Crystal, Symmetry, System, Theory, Remark, Result, experimental value
zirconium titanate (ZrTiO4), Cmmm, "+1% equibiaxial strain in (001), other strain components zero", DFT (LDA), -, theoretical band-gap energy 1.98 eV, "unstrained ZrTiO4 (alloy, Pbcn): band gap = 3.65 eV (diffuse reflectance at room temperature)"
Bi4O4Cl3Br, Amm2, -, SevenNet-0+D3(BJ) (machine-learned potential), -, B0 47 GPa, -
TiC, Fm-3m, on the lattice of HfC, SevenNet-l3i5 (machine-learned potential), without LO-TO splitting, highest Γ-point phonon frequency 249 cm-1, -
Ruddlesden-Popper Sr2HfO4, -, -, DFT-PBEsol, -, direction-averaged hole mass mh (harmonic mean) 1.456 m0, -
Li2Pb, Fd-3m, on the lattice of Ga2Pb, DFT-PBE, -, density of states within about 0.2 eV of the Fermi energy 0.468 states/eV per atom, -
Ba2TiZrO6, P4/mmm, on the lattice of Pb2TiZrO6, r2SCANh, -, theoretical band-gap energy 3.57 eV, "unstrained Ba2TiZrO6 (alloy, Pm-3m): band gap = 3.3 eV (diffuse reflectance)"
HfZrN2F2, P-4m2, -, DFT-PBE, -, ΔHf -2.28 eV/atom, -
BaNiSnTe4, I-4, -, DFT-PBE, -, cell parameter a 9.099 Å; unit-cell edge length c 5.443 Å; mass density 6.082 g/cm³; average nearest-neighbor distance 2.757 Å; smallest first-neighbour distance of nickel 2.568 Å; first-shell Ni bond distance (max.) 2.721 Å, -
PbSi3Ge4, P-4m2, -, GFN1-xTB (tight binding), -, single-crystal elastic constant C33 97.84 GPa; single-crystal elastic constant C44 34.25 GPa, -
anhydrite (calcium sulphate), -, ε_biax = -0.5% in the (100) plane, optB88-vdW, -, atomic volume 12.7 Å^3/atom, unstrained CaSO4 (Cmcm): volume = 12.72 Å³/atom (diffraction)
aluminium antimonide (AlSb), -, -, HSE06@PBE, -, theoretical band-gap energy 1.73 eV, "band gap = 1.62 eV (cubic, 298 K)"
Pb2NbSnO6, P4/mmm, -, AM05, -, theoretical band-gap energy 0.00 eV, -